{"formula": "ZrTiN2", "sg": "P-6m2", "xc": "revPBE", "density of states within about 0.2 eV of the Fermi energy [states/eV per atom]": 0.273}
{"formula": "hexagonal-diamond Ge", "sg": "P63/mmc", "case": "+3.6% (10-10) biaxial strain", "xc": "HSE06 hybrid DFT", "remark": "doubtful: it includes the strain energy of another functional's geometry", "E_strain [meV/atom]": 30.62}
{"formula": "LaScAl2O6", "sg": "R32", "xc": "DFT (PBE)", "E_f [eV atom⁻¹]": -3.33}
{"formula": "TaWC2", "sg": "P4/mmm", "xc": "RPBE", "density of states within about 0.2 eV of the Fermi energy [states/eV per atom]": 0.395, "mean carrier speed at the Fermi energy [10⁵ m/s]": 8.450}
{"formula": "TaTi2MoCN3", "sg": "P3m1", "case": "keeping the TaMoW2CN3 lattice", "xc": "DFT (PBE)", "mean nearest-neighbor separation [Å]": 2.193, "average Ti-site bond length (6 nearest neighbors) [Å]": 2.198}
{"formula": "Cd2SnSiN4", "sg": "Pc", "xc": "DFT (PBEsol)", "calculated direct band gap [eV]": 0.560}
{"formula": "ScInN2", "sg": "Pmmn", "xc": "DFT (PBE)", "bulk modulus K [GPa]": 177}
{"formula": "Pt3Zn3Sn2", "sg": "Pmm2", "xc": "DFT (PBE)", "cell volume per atom [Å³ per atom]": 17.8}
{"formula": "InGa5P6", "sg": "R3", "xc": "GFN1-xTB (tight binding)", "bulk modulus K [GPa]": 71}
{"formula": "α-quartz SiO2", "xc": "DFT-LDA", "remark": "doubtful: it includes the strain energy of another functional's geometry", "E_f [eV atom⁻¹]": -3.15, "expt.": "formation enthalpy = -910.6 kJ/mol (298.15 K, CODATA key value)"}
{"formula": "NaLaTi2O6", "sg": "Fm-3m", "xc": "r2SCAN meta-GGA", "density ρ [g/cc]": 5.046, "mean nearest-neighbor separation [Å]": 2.098, "lattice constant a [Å]": 7.750, "min. NN distance for Ti [Å]": 1.937}
{"formula": "Ga3AlAs2Sb2", "sg": "R3m", "case": "+0.75% (0001) biaxial strain", "xc": "DFT (PBE)", "calculated energy gap [eV]": 0.00}
{"formula": "ZrC", "sg": "P63mc", "case": "-3% (0001) biaxial strain", "xc": "DFT (PBEsol)", "calculated energy gap [eV]": 0.45}
{"formula": "Ir4Cd", "sg": "R-3m", "case": "-1.5% biaxial strain in the (0001) plane", "xc": "r2SCAN meta-GGA", "density of states within about 0.2 eV of the Fermi energy [states/eV per atom]": 0.870, "E_strain [meV/atom]": 14.12, "average in-plane stress (tensile positive) [GPa]": -10.23}
{"formula": "CuCo4AlSe8", "sg": "F-43m", "case": "uniaxial strain ∥ [111]: -1%", "xc": "MACE-MPA-0 (machine-learned potential)", "E_strain [meV/atom]": 0.659, "uniaxial stress σ (positive in tension) [GPa]": -1.134}
{"formula": "pyrite-type PtSb2", "sg": "Pa-3", "xc": "rSCAN", "density of states within about 0.4 eV of the Fermi energy [states/eV per atom]": 0.137}
{"formula": "TiFe3Co2", "sg": "Cmmm", "xc": "EAM (force field)", "bulk modulus K [GPa]": 169}
{"formula": "Cd5Hg3S7Se", "sg": "R3m", "case": "uniaxial strain ∥ [0001]: +3%", "xc": "PET-OMat-S (machine-learned potential)", "cell volume per atom [Å³ per atom]": 27.2}
{"formula": "BaSrV2O6", "sg": "P63/mmc", "xc": "r2SCAN meta-GGA", "magnetization M [Bohr magnetons per atom]": 0.00}
{"formula": "Ti3TaSi4", "sg": "Pmmm", "xc": "r²SCAN+rVV10", "E_f [eV atom⁻¹]": -0.47}
{"formula": "TiTaNbC3", "sg": "P3m1", "xc": "DFT (PBE)", "density of states within about 0.4 eV of the Fermi energy [states/eV per atom]": 0.316}
{"formula": "diamond (C)", "case": "-0.5% (111) biaxial strain", "xc": "PET-OMat-S (machine-learned potential)", "lowest q = 0 optical phonon frequency ν_opt (minus sign if imaginary) [cm⁻¹]": 1248}
{"formula": "ScLuTa2O8", "sg": "P2", "case": "uniaxial strain ∥ [001]: +3%", "xc": "DFT (PBEsol)", "remark": "doubtful", "me* [m₀]": 2.44}
{"formula": "Sr2FeO3F", "sg": "P4/nmm", "case": "+1% biaxial strain in the (001) plane", "xc": "DFT (PBE)", "lattice constant a [Å]": 3.917, "lattice parameter c [Å]": 13.24, "density ρ [g/cc]": 4.873, "mean nearest-neighbor separation [Å]": 2.184, "minimum first-shell coordination distance d_min of F [Å]": 2.485, "maximum distance from F to its first-shell neighbors [Å]": 3.239, "expt.": "unstrained Sr2FeO3F (P4/nmm): a = 3.864, c = 13.168 Å (293 K, diffraction)"}
{"formula": "CdZnSn2O6", "sg": "R3", "case": "keeping the CdZnGe2O6 lattice", "xc": "DFT (PBE)", "me* [m₀]": 0.20}
{"formula": "NaBiSe2", "sg": "Fd-3m", "xc": "rev-vdW-DF2", "remark": "doubtful: it includes the strain energy of another functional's geometry", "energy relative to the ordered R-3m structure [meV/atom]": 1.153}
{"formula": "CPH6F", "case": "sheet", "xc": "PBE0@PBE", "calculated energy gap [eV]": 6.45}
{"formula": "CaTiO3", "sg": "R3m", "xc": "GW (G₀W₀@LDA)", "calculated direct band gap [eV]": 4.778, "expt.": "CaTiO3 (orthorhombic perovskite, Pnma): smallest direct gap = 3.5 eV (Gamma-Gamma, approximate)"}
{"formula": "tetragonal PbO", "xc": "optB88-vdW", "calculated energy gap [eV]": 1.41, "expt.": "band gap = 1.96 eV (α, direct)"}
{"formula": "MnSO4", "sg": "Cmcm", "case": "spins alternating (001) planes", "xc": "WC", "largest single-site spin moment (m_max) [Bohr magnetons]": 4.406, "expt.": "MnSO4 (Cmcm): ordered moment = 4.8 μB (for Mn, 4.2 K, neutron powder diffraction)"}
{"formula": "hexagonal HgO", "xc": "r2SCAN meta-GGA", "remark": "doubtful: it includes the strain energy of another functional's geometry", "total energy with respect to the Pnma structure [meV/atom]": 3.23}
{"formula": "Y2ScInN4", "sg": "Cm", "case": "+1% (001) biaxial strain", "xc": "DFT (PBEsol)", "remark": "doubtful", "orientationally averaged electronic relative permittivity εr,∞": 9.597, "directionally averaged long-wavelength refractive index": 3.098}